{"compound": "V₂CaO₆", "space_group": "C2/m, No. 12", "method": "PET-OMat-S+D3(BJ) (machine-learned potential)", "volume per atom [Å³/atom]": 14}
{"compound": "B2 AlPd", "space_group": "Pm3̄m, No. 221", "system": "(001) plane strained biaxially by -1.2%", "method": "DFT (LDA)", "remark": "doubtful: the k-mesh, or the interpolation on it, may be too coarse", "volume per atom [Å³/atom]": 14}
{"compound": "TaBiBa₂O₆", "space_group": "R3̄, No. 148", "system": "pressure: 10 GPa", "method": "PET-MAD-S 1.6 (machine-learned potential)", "volume per atom [Å³/atom]": 15}
{"compound": "IrCdRbI₃BrCl₂", "space_group": "P1, No. 1", "method": "PET-MAD-S 1.6 (machine-learned potential)", "volume per atom [Å³/atom]": 36}
{"compound": "InCu₂", "space_group": "C2/c, No. 15", "system": "(010) plane strained biaxially by +2.4%", "method": "DFT-r2SCAN", "volume per atom [Å³/atom]": 15}
{"compound": "GaIn₂La₃", "space_group": "P3̄m1, No. 164", "method": "r²SCAN+SOC", "volume per atom [Å³/atom]": 30}
{"compound": "BaHSCl", "space_group": "P6₃mc, No. 186", "method": "DFT-PBEsol", "volume per atom [Å³/atom]": 25}
{"compound": "HgAg₂GeTeSSe₂", "space_group": "P1, No. 1", "method": "DFT-PBEsol", "volume per atom [Å³/atom]": 26}
{"compound": "Sn₂Rh", "space_group": "I4/mcm, No. 140", "system": "(001) plane strained biaxially by -1%", "method": "DFT-PBEsol", "volume per atom [Å³/atom]": 19, "experimental value": "unstrained Sn2Rh (I4/mcm): volume 19.37 Å³/atom (diffraction)"}
{"compound": "FeZn2Cu", "space_group": "P4/mmm", "method": "DFT-PBEsol", "volume per atom [Å³/atom]": 12}
{"compound": "B₂PAs", "space_group": "P4̄m2, No. 115", "system": "(100) plane strained biaxially by +1.5%", "method": "PET-OMat-S (machine-learned potential)", "volume per atom [Å³/atom]": 13}
{"compound": "NiCoAl₄", "space_group": "P2/m, No. 10", "method": "PET-OMat-S (machine-learned potential)", "volume per atom [Å³/atom]": 13}
{"compound": "SnAg₅", "space_group": "P6̄2m, No. 189", "method": "DFT-HSE06", "volume per atom [Å³/atom]": 19}
{"compound": "ordered InAs₀.₅Sb₀.₅", "space_group": "Pmm2, No. 25", "method": "DFT (LDA)", "volume per atom [Å³/atom]": 30}
{"compound": "cubic double perovskite TaScBa₂O₆", "method": "SevenNet-0 (machine-learned potential)", "volume per atom [Å³/atom]": 14}
{"compound": "Mn₂Ti", "space_group": "I4/mmm, No. 139", "method": "PET-OMat-S (machine-learned potential)", "volume per atom [Å³/atom]": 12, "experimental value": "Mn2Ti (P63/mmc): volume 13.27 Å³/atom (diffraction)"}
{"compound": "VZrTi₂Ge₂", "space_group": "P4̄m2, No. 115", "system": "(001) plane strained biaxially by -0.5%", "method": "DFT-r2SCAN", "volume per atom [Å³/atom]": 17}
{"compound": "NaAgF2", "space_group": "C2/m", "method": "DFT-PBEsol", "volume per atom [Å³/atom]": 15}
{"compound": "tetragonal CuSrO₂", "method": "r²SCAN-L", "volume per atom [Å³/atom]": 13}
{"compound": "Al₂GaZr", "space_group": "I4/mmm, No. 139", "system": "pressure: 15 GPa", "method": "DFT-r2SCAN", "volume per atom [Å³/atom]": 16}
{"compound": "PdB₂O₄", "space_group": "C2/c, No. 15", "method": "SevenNet-l3i5 (machine-learned potential)", "volume per atom [Å³/atom]": 9, "experimental value": "PdB2O4 (I-42d): volume 9.24 Å³/atom (diffraction)"}
{"compound": "W₃TaHf₄Si₄", "space_group": "I4̄2m, No. 121", "method": "PET-OMat-S (machine-learned potential)", "volume per atom [Å³/atom]": 17}
{"compound": "VPt3", "space_group": "Pm-3m", "system": "-2% uniaxial strain along [111]", "method": "PET-OMat-S (machine-learned potential)", "volume per atom [Å³/atom]": 15, "experimental value": "unstrained VPt3 (Pm-3m): volume 14.59 Å³/atom (diffraction)"}
{"compound": "AlGa₂In₃P₂As₄", "space_group": "P1, No. 1", "method": "DFT-r2SCAN", "volume per atom [Å³/atom]": 25}
{"compound": "ZnCd₂MgSO₃", "space_group": "Pm, No. 6", "system": "ε_[010] = +0.8%, uniaxial", "method": "DFT-PBEsol", "volume per atom [Å³/atom]": 16}
{"compound": "HfCs₂Br₂I₄", "space_group": "C2/m, No. 12", "method": "DFT-PBEsol", "volume per atom [Å³/atom]": 40}
{"compound": "CuBO₂", "space_group": "I4̄2d, No. 122", "method": "DFT (LDA)", "volume per atom [Å³/atom]": 8}
{"compound": "CuCoBa₄O₆", "space_group": "C2/m, No. 12", "method": "DFT-HSE06", "volume per atom [Å³/atom]": 17}
{"compound": "Zr2O", "space_group": "P-3m1", "method": "vdW-DF2", "volume per atom [Å³/atom]": 17}
{"compound": "CuPt-type AgPd", "method": "vdW-DF-cx", "volume per atom [Å³/atom]": 16}
{"compound": "NaAlHfPbO6", "space_group": "R3", "method": "MACE-MPA-0+D3(BJ) (machine-learned potential)", "volume per atom [Å³/atom]": 12}
{"compound": "WNa₃O₃F₃", "space_group": "R3, No. 146", "method": "PET-OMAD-S (machine-learned potential)", "volume per atom [Å³/atom]": 14}